Computed values

When unstrained MgWO4 (P2/c) is measured, the volume is 10.98 Å³/atom (diffraction).
Q: What does r2SCAN+rVV10 give for wolframite-type MgWO4 (P2/c) (+1% biaxial strain in the (001) plane)?
A: The volume is 11.0 Å³ per atom.

Task: estimate the EAM (force field) result for Ta5Pd2 (I4/mmm) (+1.2% uniaxial strain along [100]).
Answer: volume 17.6 Å³ per atom

In the lab, unstrained PuB2 (P6/mmm) shows a volume of 11.38 Å³/atom (diffraction).
Q: What does PET-OMat-S (machine-learned potential) give for AlB2-type plutonium diboride (+2% strain applied along the [0001] axis) (remark: not the ground state)?
A: The volume is 11.4 Å³ per atom.

Task: estimate the revTPSS result for Ga4AlN2P3 (R3m, no. 160) (at 10 GPa).
Answer: volume 15.1 Å³ per atom

Task: estimate the PET-OMat-S (machine-learned potential) result for AuInSn (C2/m, no. 12).
Answer: volume 25.7 Å³ per atom

Task: estimate the SevenNet-0 (machine-learned potential) result for CsBe4Bi3 (P4/mmm, no. 123).
Answer: volume 25.2 Å³ per atom

Q: What does PET-OMat-S+D3(BJ) (machine-learned potential) give for CSe2 (carbon diselenide) (Pnma, no. 62)?
A: The volume is 28.6 Å³ per atom.

Experimentally, NbRu (P4/mmm) has a volume of 15.21 Å³/atom (diffraction).
Q: What does SevenNet-l3i5 (machine-learned potential) give for NbRu (P4/nmm, no. 129)?
A: The volume is 16.2 Å³ per atom.

Task: estimate the PBEsol result for Rh2NiAgAl4 (Amm2, no. 38) (at 10 GPa).
Answer: volume 12.8 Å³ per atom

When C6H12N3OP (R3m) at ambient pressure is measured, the volume is 7.89 Å³/atom (diffraction).
Q: What does PET-OMat-S+D3(BJ) (machine-learned potential) give for C6H12N3OP (R3m, no. 160) (at 2 GPa)?
A: The volume is 7.0 Å³ per atom.

Task: estimate the PBEsol result for MoPt4 (I4/m, no. 87) (ε_biax = -1.2% in the (001) plane).
Answer: volume 14.8 Å³ per atom

As measured, Li2O (Fm-3m) has a volume of 8.26 Å³/atom (diffraction).
Q: What does r²SCAN give for Li2O (lithium oxide) (Fm-3m, no. 225)?
A: The volume is 8.2 Å³ per atom.

Task: estimate the PET-OMat-S (machine-learned potential) result for Cr2HgN (Pmmn, no. 59).
Answer: volume 13.5 Å³ per atom

Task: estimate the r²SCAN result for K2Te5 (C2/m).
Answer: volume 38.0 Å³ per atom

Q: What does EAM (force field) give for Co5PtCu (I4mm, no. 107)?
A: The volume is 11.7 Å³ per atom.

Task: estimate the r²SCAN result for ScZrP2 (R-3m, no. 166) (+2.4% strain applied along the [0001] axis).
Answer: volume 18.8 Å³ per atom

Task: estimate the rev-vdW-DF2 result for TlGaSTe (P3m1).
Answer: volume 29.2 Å³ per atom

Task: estimate the MACE-MPA-0+D3(BJ) (machine-learned potential) result for MgSn3O4 (P4mm, no. 99) (at 1 GPa).
Answer: volume 17.1 Å³ per atom

Q: What does PBEsol give for RbNaAg2Se2 (C2/m)?
A: The volume is 32.6 Å³ per atom.

Q: What does PET-OMAD-S (machine-learned potential) give for LaCuAuSn2 (I-4m2, no. 119)?
A: The volume is 22.6 Å³ per atom.

Experimentally, BiO2 (C2/c) has a volume of 13.98 Å³/atom (diffraction).
Task: estimate the PBEsol result for BiO2 (C2/c).
Answer: volume 14.1 Å³ per atom

Q: What does HSE06 give for K3TaSeTe3 (R3m, no. 160) (-1% strain applied along the [0001] axis)?
A: The volume is 38.6 Å³ per atom.

Q: What does PBEsol give for Ti2Nb5 (R-3m)?
A: The volume is 17.2 Å³ per atom.

Task: estimate the SevenNet-l3i5 (machine-learned potential) result for Ba2SnTeS6 (Pmn21).
Answer: volume 27.5 Å³ per atom

Q: What does HSE06 give for Pb3SnS4 (P-1, no. 2) (ordered C2/m structure with 42% unlike-atom pairs)?
A: The volume is 26.1 Å³ per atom.

Q: What does r²SCAN give for Mg2Y2MnS6 (C2/m, no. 12)?
A: The volume is 21.2 Å³ per atom.

Q: What does OFR2 give for WMoIrRh (Pmmm)?
A: The volume is 14.6 Å³ per atom.

Task: estimate the r2SCAN+rVV10 result for Pd2NiSn4 (R-3m, no. 166).
Answer: volume 20.0 Å³ per atom

Q: What does PET-OMat-S (machine-learned potential) give for WMo4Si3 (I4/mcm)?
A: The volume is 14.5 Å³ per atom.

Task: estimate the HISS+SOC result for MgTaRu2 (P4/mmm, no. 123).
Answer: volume 15.1 Å³ per atom

Q: What does PBEsol give for Mg2Zn2S3Se (C2/m, no. 12)?
A: The volume is 17.2 Å³ per atom.

Q: What does r²SCAN give for BaPbHgO2Cl2 (Cm, no. 8)?
A: The volume is 23.6 Å³ per atom.